DFT results

We ran r2SCAN on Ba2TiSnO6 (P4/mmm) (-1.6% biaxial strain in the (100) plane) and found that its mean atomic volume is 13 Å³/atom.
When α-quartz SiO$_{2}$ (P3$_{2}$21) is calculated with MACE-MPA-0 (machine-learned potential), the mean atomic volume is 13 Å³/atom. When it is measured, the volume is 13.03 Å³/atom (diffraction).
When Sc2MgO4 (R3m) is calculated with SevenNet-l3i5 (machine-learned potential), the mean atomic volume is 12 Å³/atom.
We ran LDA on tetragonal ScAlN$_{2}$ (P4/mmm) and found that its mean atomic volume is 10 Å³/atom.